According to PET-OMat-S (machine-learned potential), KH2PO3S [Cm, no. 8] (+2% biaxial strain in the (001) plane) has an average volume per atom of 16 Å³/atom. Measurements on unstrained KH2PO3S (Cm) find a volume of 14.40 Å³/atom (293 K, diffraction).

At the DFT (LDA) level, Pd3In [Pm-3m] shows an average volume per atom of 15 Å³/atom.

At the DFT (LDA) level, Hf2MnCo3 [R-3m, no. 166] (-1% biaxial strain in the (0001) plane) (remark: doubtful) shows an average volume per atom of 13 Å³/atom.

At the DFT-PBEsol level, ordered Sc2CS0.5Te0.25Se0.25 [Imm2, no. 44] shows an average volume per atom of 16 Å³/atom.

At the DFT-PBEsol level, Cu7Ag2 [P-31m] shows an average volume per atom of 13 Å³/atom.

According to DFT-PBEsol, Mn7CuN2 [P4/mmm, no. 123] (remark: doubtful) has an average volume per atom of 10 Å³/atom.

At the DFT (r2SCAN) level, In2Al4AsPSb4 [Cm, no. 8] shows an average volume per atom of 29 Å³/atom.

At the r2SCAN-L level, ordered InSb0.2As0.8 [I4/mmm, no. 139] shows an average volume per atom of 24 Å³/atom.

According to hybrid DFT (HSE06), Ga4AlAs2Sb3 [Imm2] has an average volume per atom of 26 Å³/atom.

At the DFT (LDA) level, Cu4NiCd [P4/mmm, no. 123] shows an average volume per atom of 12 Å³/atom.

According to DFT (r2SCAN), PuAl3 [Pm-3m, no. 221] has an average volume per atom of 19 Å³/atom.

At the WC level, Li2NbF6 [P-31m, no. 162] shows an average volume per atom of 11 Å³/atom. Measurements on Li2NbF6 (P-31m) find a volume of 10.95 Å³/atom (diffraction).

According to PET-OMAD-S (machine-learned potential), Zr4Au [C2/m, no. 12] has an average volume per atom of 21 Å³/atom.

At the DFT (LDA) level, Ag2In4BiSbS4 [C222, no. 21] shows an average volume per atom of 27 Å³/atom.

At the DFT (LDA) level, CoGe [P6/mmm] shows an average volume per atom of 13 Å³/atom.

According to PET-OMat-S (machine-learned potential), CaRhCoP2 [I-4m2, no. 119] (at 4 GPa) has an average volume per atom of 15 Å³/atom.

According to vdW-DF-cx, Li2MgY3S6 [C2/m, no. 12] has an average volume per atom of 20 Å³/atom.

At the hybrid DFT (HSE06) level, AgIn5 [I4/mcm, no. 140] (at 2 GPa) shows an average volume per atom of 24 Å³/atom.

According to DFT (r2SCAN), RbCd4Bi3 [P4/mmm, no. 123] has an average volume per atom of 33 Å³/atom.

At the optB88-vdW level, ScSiO [R-3m, no. 166] shows an average volume per atom of 15 Å³/atom.

At the MACE-MPA-0 (machine-learned potential) level, CoPt [Pnma, no. 62] shows an average volume per atom of 14 Å³/atom. Experimentally, CoPt (P4/mmm) has a volume of 13.34 Å³/atom (diffraction).

According to r2SCAN+D3(BJ), In4Ga2Se5S [P3m1, no. 156] (+1.2% uniaxial strain along [1-100]) has an average volume per atom of 27 Å³/atom.

According to r2SCAN+D3(BJ), VPtSSe3 [P3m1, no. 156] has an average volume per atom of 20 Å³/atom.

According to DFT-PBEsol, Ti5In [Cmmm] has an average volume per atom of 17 Å³/atom.

At the rev-vdW-DF2 level, Nb2C (diniobium carbide) [P-3m1, no. 164] shows an average volume per atom of 14 Å³/atom.

According to DFT (r2SCAN), FeCoPt6 [I4/mmm] has an average volume per atom of 15 Å³/atom.

At the DFT (r2SCAN) level, Hf4Zr2FeAs2 [Amm2, no. 38] (-3% uniaxial strain along [010]) shows an average volume per atom of 19 Å³/atom.

At the DFT-PBEsol level, Fe3Sn4 [C2/m, no. 12] (at 3 GPa) shows an average volume per atom of 17 Å³/atom.

According to BLYP, Ti2TaMoRh2 [P4mm, no. 99] has an average volume per atom of 17 Å³/atom.

At the MACE-MPA-0 (machine-learned potential) level, Ag5BiO5 [C2/m, no. 12] (+0.8% biaxial strain in the (001) plane) shows an average volume per atom of 15 Å³/atom.

At the r2SCAN+SOC level, A15 Nb3Al [Pm-3n] (-1.5% uniaxial strain along [001]) shows an average volume per atom of 17 Å³/atom.

According to PET-OMat-S (machine-learned potential), CdCr2VO6 [R3] (R3 order with 75% unlike pairs) has an average volume per atom of 11 Å³/atom.